{"compound": "tetragonal WGeSi (100)", "space_group": "I4mm", "system": "8.1 Å film", "method": "PBEsol", "surface energy [J/m^2]": 2.56}
{"compound": "trigonal Zr6CN5", "space_group": "P-3m1", "system": "neutral N vacancy (site 3 of 3), 36-atom cell", "method": "r²SCAN", "average nearest-neighbor outward relaxation at the defect site [Å]": 0.054, "max. displacement of host atoms [Å]": 0.061}
{"compound": "monoclinic TaNb5CN2", "space_group": "Cm", "method": "PET-OMat-S (machine-learned potential)", "formation enthalpy [eV/atom]": -0.76}
{"compound": "tetragonal Ti2Ag (001)", "space_group": "I4/mmm", "system": "5.9 Å film", "method": "PBE", "density of states N(E) averaged over approximately E_F ± 0.2 eV [states/eV per atom]": 2.322}
{"compound": "hexagonal GaSe (11-20)", "space_group": "P63/mmc", "system": "3.8 Å film", "method": "PBE+SOC", "work function φ [eV]": 4.47, "experiment": "GaSe (P-6m2): work function = 5.2 eV (ultraviolet photoemission in ultrahigh vacuum)"}
{"compound": "tetragonal RhNiAs (100)", "space_group": "P4/nmm", "system": "3.6 Å film", "method": "r²SCAN", "remark": "doubtful: it includes the strain energy of another functional's geometry", "surface energy [J/m^2]": 1.52}
{"compound": "hexagonal MgZnO2 (11-20)", "space_group": "P-6m2", "system": "3.5 Å film", "method": "HSE06@PBE", "theoretical min. direct gap [eV]": 4.294, "experiment": "MgZnO2 (alloy, P63mc): band gap = 4.5 eV (film)"}
{"compound": "rocksalt CaSe (110)", "system": "10.4 Å film", "method": "LDA", "electron affinity χ [eV]": 2.85, "experiment": "CaSe (Fm-3m): electron affinity = 2.32 eV (temperature dependence of conductivity and thermionic emission)"}
{"compound": "rhombohedral NaYS2 (11-20)", "space_group": "R-3m", "system": "5.9 Å film", "method": "HSE06@PBE", "theoretical min. direct gap [eV]": 2.886}
{"compound": "monoclinic Al2B4P3N3", "space_group": "C2", "method": "PBE", "remark": "doubtful: it includes the strain energy of another functional's geometry", "enthalpy of mixing ΔH_mix from the I-4m2 end members AlB2N3 and AlB2P3 [meV/atom]": 409.3}
{"compound": "fcc Ca (110)", "system": "13.5 Å film", "method": "PBE+D3(BJ)", "density of states N(E) averaged over approximately E_F ± 0.2 eV [states/eV per atom]": 1.381}
{"compound": "orthorhombic ZrTiO4", "space_group": "Pmn21", "system": "Al substituting for Ti, 1 in 4", "method": "PBE", "net μ_spin per cell [Bohr magnetons]": 1, "highest spin moment of any atom [Bohr magnetons]": 0.180}